First-principles data

Pd2CoNiSn8 [I4/mmm] | vdW-DF-cx (remark: doubtful: it includes the strain energy of another functional's geometry) | formation energy -0.20 eV per atom
Zn<sub>2</sub>OSe(110) slab [#122], 5.4 Å film | SevenNet-l3i5 (machine-learned potential) | surface energy 0.43 J/m²
Sr<sub>2</sub>Ag<sub>3</sub>AlSn<sub>4</sub> [#115], neutral Ag vacancy (5-fold site), 30-atom cell, from the pure elements | DFT (PBEsol) | formation energy 0.55 eV
Ti<sub>3</sub>IrCo<sub>2</sub> [#164], Ni on the Co site (site 2 of 3), 1 in 12 | DFT (PBEsol) | density of states within about 0.4 eV of the Fermi level 0.979 states/eV per atom | spin polarisation near the Fermi level 11.61 % | net spin moment of the cell 11.82 μB | largest spin moment on one atom 1.141 μB
Ba4CuZn [P4/mmm], (101) surface, 11.5 Å film | r2SCAN+rVV10+SOC | density of states within about 0.2 eV of the Fermi level 0.991 states/eV per atom
Zn<sub>2</sub>HgSe<sub>3</sub> [#1] | TM | calculated band gap 0.48 eV
Fr2ScInCl6 [Fm-3m] | DFT (PBEsol) (remark: doubtful) | mean electron effective mass 1.52 electron masses
rhombohedral lanthanum gallium oxide [#167], Nd on the La site, 1 in 6 | HSE06 hybrid DFT (remark: doubtful) | calculated widest gap near the Fermi level 5.264 eV [lab value: undoped LaGaO3 (Pnma): band gap = 4.4 eV]
Mg3Gd [Fm-3m], neutral Gd vacancy, 32-atom cell | DFT (PBEsol) (remark: not the ground state) | density of states within about 0.4 eV of the Fermi level 1.284 states/eV per atom | spin polarisation near the Fermi level -60.14 % | net spin moment of the cell 50.18 μB | largest spin moment on one atom 7.085 μB
NiO2 [P63mc], sheet, 4 layers | optPBE-vdW | mean electron effective mass 0.84 electron masses
CaMgPt<sub>2</sub>Al<sub>2</sub> [#164] | DFT (PBEsol) | density of states within about 0.2 eV of the Fermi level 0.400 states/eV per atom | shear modulus (Hill average) 38.18 GPa | Young's modulus (Hill average) 98.73 GPa | elastic constant C11 184.5 GPa | elastic constant C12 83.17 GPa | elastic constant C13 50.14 GPa
KAlS<sub>2</sub>(001) slab [#15], 5.1 Å film | DFT-LDA (remark: doubtful: the cells may differ in a second way, such as a distortion that only some of them made, so their differences needn't come from the stated change) | electron affinity 2.20 eV
GaAlNAs(110) slab [#17], 10.7 Å film | r2SCAN+rVV10 | ionization potential 4.97 eV
trithorium tetranitride (Th<sub>3</sub>N<sub>4</sub>) [#166], neutral Th vacancy (4-fold site), 28-atom cell | optB88-vdW | calculated widest gap near the Fermi level 1.892 eV | calculated gap between filled and empty levels 0.000 eV [lab value: undoped Th3N4 (R-3m): band gap = 1.7 eV]
MgZrZn<sub>2</sub>, (110) film, about 12 Å thick, with Ag for the outermost Mg | HSE06 hybrid DFT | work function 4.34 eV
Ba3Ta4O12 [Im-3m], Sb substituting for Ta, 1 in 8 | OFR2 | density of states within about 0.4 eV of the Fermi level 0.096 states/eV per atom
Ca2Ir3PtSi4 [C222], Mn substituting for Ir (4-fold site), 1 in 9 | MACE-MPA-0 (machine-learned potential) | substitution energy 1.11 eV
Pt<sub>3</sub>Bi<sub>2</sub>Se<sub>2</sub> [#199], Br on the Se site, 1 in 8 | r2SCAN meta-GGA | lattice constant a 8.628 Å | mean distance from the doped site to its 3 nearest neighbours 2.554 Å | change in volume per atom 0.715 %
IrPt<sub>2</sub>Al<sub>3</sub> [#139], neutral Ir on the Pt site (next to 8 Al and 4 Ir), 24-atom cell, from the pure elements | r2SCAN+D3(BJ)+SOC (remark: doubtful: it includes the strain energy of another functional's geometry) | formation energy 0.04 eV
Ba<sub>3</sub>SrTa<sub>2</sub>O<sub>9</sub> [#164], Se on the Ta site, 1 in 4 | MS0 | net spin moment of the cell 1 μB | largest spin moment on one atom 0.187 μB
Ta<sub>3</sub>Mo(100) slab [#51], 11.5 Å film | HSE06 hybrid DFT (remark: doubtful: it includes the strain energy of another functional's geometry) | surface energy 2.81 J/m²
HfZrAg [#129] | HSE03 | density of states within about 0.4 eV of the Fermi level 0.804 states/eV per atom
YLu<sub>5</sub>Ru<sub>4</sub>Ni<sub>2</sub> [#139] | PET-OMat-S (machine-learned potential) | volume 18.5 Å³ per atom
beta-Mn<sub>3</sub>Al<sub>9</sub>Si | r2SCAN meta-GGA | lattice constant a 7.461 Å | lattice constant c 7.693 Å [lab value: a = 7.5, c = 7.772 Å (β, hexagonal)]
NbVRu<sub>2</sub> [#123], neutral Nb vacancy, 32-atom cell | DFT (PBEsol) | density of states within about 0.4 eV of the Fermi level 0.976 states/eV per atom
MgZn<sub>5</sub>O<sub>6</sub>(100) slab [#12], 6.4 Å film | DFT (PBEsol) | surface energy 0.79 J/m²
Ge6S3Se2Te [Cm], neutral Se-on-Ge antisite (next to 4 S, 1 Se and 1 Te), 36-atom cell, from the pure elements | PET-MAD-S 1.6 (machine-learned potential) (remark: doubtful: it relaxed to a cell whose proportions differ from the given one's by over 8%) | formation energy 0.62 eV
HfPo [P63/mmc], (11-20) surface, 7.4 Å film | DFT (PBEsol) | surface energy 0.77 J/m²
Mg<sub>6</sub>ZnIn<sub>2</sub> [#189], Cu on the Mg site (12-fold site), 1 in 18 | HSE06 hybrid DFT | density of states within about 0.4 eV of the Fermi level 0.341 states/eV per atom
La<sub>2</sub>IrNi<sub>4</sub>Sb<sub>3</sub> [#115], neutral La vacancy, 30-atom cell | r2SCAN meta-GGA | mean outward shift of the defect site's first shell of neighbours -0.017 Å | largest shift of a host atom 0.206 Å
rock-salt InN [Fm-3m], Cl substituting for N, 1 in 16 | HSE06 hybrid DFT | calculated widest gap near the Fermi level 0.238 eV | calculated gap between filled and empty levels 0.000 eV [lab value: InN (phase not stated): band gap = 0.7 eV (298 K, low doping, approximate)]
alpha-uranyl oxide(10-10) slab [#164], 16.3 Å film | r2SCAN meta-GGA | electron affinity 5.74 eV